With TPSS, we obtain for In4CO4 (Cmc21) (remark: doubtful) a hole effective mass (harmonic mean over directions) of 0.489 m0.
With vdW-DF-cx, we obtain for Cs3Ag2I (P4/mmm) (-3% uniaxial strain along [100]) a calculated direct band gap of 1.146 eV.
Calculations on Ti4Ni (I4/m) with PBEsol yield a formation energy per atom of -0.2 eV atom⁻¹.
When unstrained KAlSiO4 (P63) is measured, the volume is 14.32 Å³/atom (diffraction). With r²SCAN, we obtain for KAlSiO4 (I-4) (-1.5% biaxial strain in the (001) plane) a V/N of 15 Å3/atom.
With r²SCAN, we obtain for In2Se (P63/mmc) a V/N of 28 Å3/atom.
With r²SCAN, we obtain for SrCuSn (P63/mmc) a wavenumber of the lowest-lying optical phonon at the Brillouin zone centre (negative if imaginary) of 55.84 1/cm.
With SCAN+rVV10, we obtain for Hf2CN4 (P-3m1) (+3% biaxial strain in the (0001) plane, other dimensions held) an effective mass of electrons of 0.89 m0.
When YTaO4 (M' monoclinic, P2/c) is measured, the formation enthalpy is -2067 kJ/mol, or -3.571 eV/atom (powder, 298 K, oxide melt solution calorimetry with literature oxide enthalpies). With PBEsol, we obtain for YTaO4 (P-4m2) a formation energy per atom of -3.2 eV atom⁻¹.
With SevenNet-0 (machine-learned potential), we obtain for MnRh2In (P4/mmm) (+1% biaxial strain in the (001) plane) (remark: without LO-TO splitting) an ω_max(Γ) of 208 1/cm.
Calculations on BaZn2Si (Pmmn) with PET-OMat-S (machine-learned potential) yield a formation energy per atom of -0.2 eV atom⁻¹.
With r²SCAN, we obtain for ZrPtGe2 (P4/nmm) (at 4 GPa) an a of 3.852 angstrom, a cell parameter along the c axis of 9.116 angstrom, a density of 10.60 g/cm³, a mean nearest-neighbour distance of 2.682 angstrom, a distance from zirconium to the closest atom in its first coordination shell of 2.804 angstrom and a distance from Zr to its farthest first-shell neighbor of 3.087 angstrom.
With r²SCAN, we obtain for Hf3FeRh2 (P4/mmm) a formation energy per atom of -0.7 eV atom⁻¹.
With r²SCAN, we obtain for Ag2LaSbTe3S (Pm) (on the lattice of Na2LaSbTe3S) a calculated direct band gap of 1.117 eV.
With PBEsol, we obtain for Ba5Mg6 (P-6m2) a V/N of 38 Å3/atom.
With r²SCAN, we obtain for LaRu12B6 (R-3m) a wavenumber of the lowest-lying optical phonon at the Brillouin zone centre (negative if imaginary) of 90.63 1/cm.
With r²SCAN, we obtain for Pt2Ni3In4 (P3m1) a bulk elastic modulus of 124 GPa.
With HISS, we obtain for Mg3NbIr4 (I41/amd) (remark: doubtful: it includes the strain energy of another functional's geometry) a total-energy difference E − E(ordered P4/mmm) of 10.36 meV per atom.
With r²SCAN, we obtain for NaCa2BiO5 (Immm) a V/N of 15 Å3/atom.
Calculations on Co2Pt7 (P-31m) with rMS-RPBEl yield a formation energy per atom of -0.1 eV atom⁻¹.
With LAK, we obtain for ZrAuF6 (Fm-3m) a calculated band gap of 0.0 eV.
With PBEsol, we obtain for Sr2HgGe (Fm-3m) a V/N of 29 Å3/atom.
With r2SCAN+rVV10, we obtain for ZrTi3O8 (Pm) (+1.2% uniaxial strain along [010]) a calculated band gap of 3.0 eV.
Measurements on C14H10N4O4 (P-1) find a volume of 10.53 Å³/atom (298 K, diffraction). With r2SCAN+D3(BJ), we obtain for C14H10N4O4 (P-1) a V/N of 10 Å3/atom.
With TM, we obtain for BSiSbN4 (R3) a V/N of 15 Å3/atom.
Calculations on WRuIr2O8 (Cmm2) (+2% uniaxial strain along [100]) with PBEsol yield a V/N of 11 Å3/atom.
With PBEsol+DMFT, we obtain for MnB4 (Pnnm) (-1.5% uniaxial strain along [001]) a calculated band gap of 0.0 eV.
Calculations on CaTa7O9 (P4/mmm) with PBEsol (remark: without LO-TO splitting) yield an ω_max(Γ) of 715 1/cm.
Calculations on C4H5N3O5 (P-1) with HISS (remark: doubtful) yield a hole effective mass (harmonic mean over directions) of 3.199 m0.
When unstrained PbSnO3 (Fd-3m) is measured, the band gap is 2.8 eV (powder, UV-vis diffuse reflectance). With r2SCAN+rVV10, we obtain for PbSnO3 (Pm-3m) (on the lattice of PbTiO3) a calculated direct band gap of 3.465 eV.
With GAM, we obtain for Y6SiGe5 (C2) a calculated band gap of 0.0 eV.
With TPSS, we obtain for Au5Sn (R32) (-4.5% biaxial strain in the (11-20) plane, other dimensions held) a density of states N(E) averaged over approximately EF ± 0.2 eV of 0.263 states/eV per atom.
With r2SCAN+rVV10, we obtain for Zr2MoTe6 (C2/m) (remark: doubtful: it includes the strain energy of another functional's geometry) a formation energy per atom of -0.7 eV atom⁻¹.